Calculated properties

Crystal, Space group, Case, Theory, Remark, Result, experiment
hcp K, P63/mmc, -, WC, -, density of states within about 0.2 eV of the Fermi level 0.755 states/eV per atom, -
SiO2, P6222, -, GGA-PBEsol, -, electron effective mass 0.52 electron masses, "SiO2 (amorphous): electron mass = 0.5 m_e (film, tunnelling effective mass, thermally grown thin oxide, Fowler-Nordheim tunnelling)"
PbCaSn2O6, No. 123, -, GGA-PBE, -, formation energy -1.69 eV per atom, -
Ta2ZrTiO8, Pmm2, -, MACE-MPA-0 (machine-learned potential), -, formation energy -2.94 eV per atom, -
CaGeSn2O6, P4/mmm, -, r²SCAN, -, formation energy -1.73 eV per atom, -
CdF2, P42/mnm, -, GGA-PBE, -, density 5.170 g/cm³; mean distance to the nearest neighbour 2.260 Å; lattice constant a 5.208 Å; lattice constant c 3.562 Å; mean distance from the Cd site to its 6 nearest neighbours 2.273 Å, "CdF2 (CaF2 type, Fm-3m): density = 6.351 g/cm³ (powder, 303 K, X-ray diffraction)"
NbMoS2Se2, No. 156, (0001) in-plane biaxial strain of +1.6%, GGA-PBEsol, -, density of states within about 0.2 eV of the Fermi level 0.488 states/eV per atom, -
h-boron nitride, -, -, HSE06+SOC, -, calculated smallest direct gap 4.877 eV, "BN (hexagonal (h-BN), P63/mmc): smallest direct gap = 6.45 eV (film, doped, 300 K, photocurrent excitation spectroscopy)"
ordered Hg0.5Zn0.5Te, No. 160, (0001) in-plane biaxial strain of -1.2%, Stillinger-Weber (force field), -, volume 30.5 Å³ per atom, -
Sb3InO4Se2, No. 38, -, GGA-PBE, -, density of states within about 0.2 eV of the Fermi level 0.083 states/eV per atom, -
ordered ZnS0.5Se0.5, No. 156, (0001) in-plane biaxial strain of +1.5%, r²SCAN, -, "hole mass (harmonic mean over directions) 0.382 m_e; energy relative to the unstrained cell 3.983 meV/atom; mean in-plane stress, positive in tension 2.102 GPa", -
LiYTa, P63/mmc, -, PET-OMat-S (machine-learned potential), -, elastic constant C44 15.75 GPa, -
ordered AlTe0.25Se0.5S0.25, -, "freestanding sheet, in-plane ε_xx = ε_yy = +3%", HSE06@PBE, -, calculated band gap 2.39 eV, -
ordered Ga0.75Al0.25N, No. 160, -, GGA-PBEsol, -, volume 11.1 Å³ per atom, -
ordered InAs0.75Sb0.25, No. 8, -, PET-OMat-S (machine-learned potential), -, volume 31.4 Å³ per atom, -
Ca2Ag3Ga3, No. 6, (010) in-plane biaxial strain of -3%, GGA-PBE, -, longest distance from Ca to its first shell of neighbours 3.888 Å; strain normal to the (010) plane 2.521 %, -
2H-LiNbS2, No. 194, [11-20] axis strained uniaxially by -2.4%, CHGNet 0.3.0 (machine-learned potential), -, lowest optical phonon at the zone centre (negative if imaginary) 34.19 cm⁻¹, -
TiW, No. 65, (001) in-plane biaxial strain of +2%, revPBE, without LO-TO splitting, highest zone-center phonon 229 cm⁻¹, -
ordered Hf0.5Ti0.5Ge, No. 51, (001) in-plane biaxial strain of +0.75%, LDA, -, volume 16.7 Å³ per atom, -
In5P3Bi2, No. 119, -, GGA-PBEsol, doubtful, density of states within about 0.2 eV of the Fermi level 0.038 states/eV per atom, -
ordered PbHf0.5Zr0.5O3, No. 160, [11-20] axis strained uniaxially by -0.5%, GGA-PBE, -, calculated smallest direct gap 2.996 eV, -
ordered Cd0.25Zn0.75Te, No. 38, [001] axis strained uniaxially by +2.4%, bond-order (force field), -, "energy relative to the unstrained cell 1.953 meV/atom; uniaxial stress, positive in tension 0.921 GPa", -
CdCu2, No. 139, -, r²SCAN, -, formation energy 0.06 eV per atom, "CdCu2 (MgZn2 type (C14), P63/mmc): formation enthalpy = -6.4 kJ/mol (298 K)"
FeIr3Sn4, R3, +2.4% biaxial strain in the (0001) plane, r²SCAN, not the ground state, magnetic moment 0.24 μB per atom, -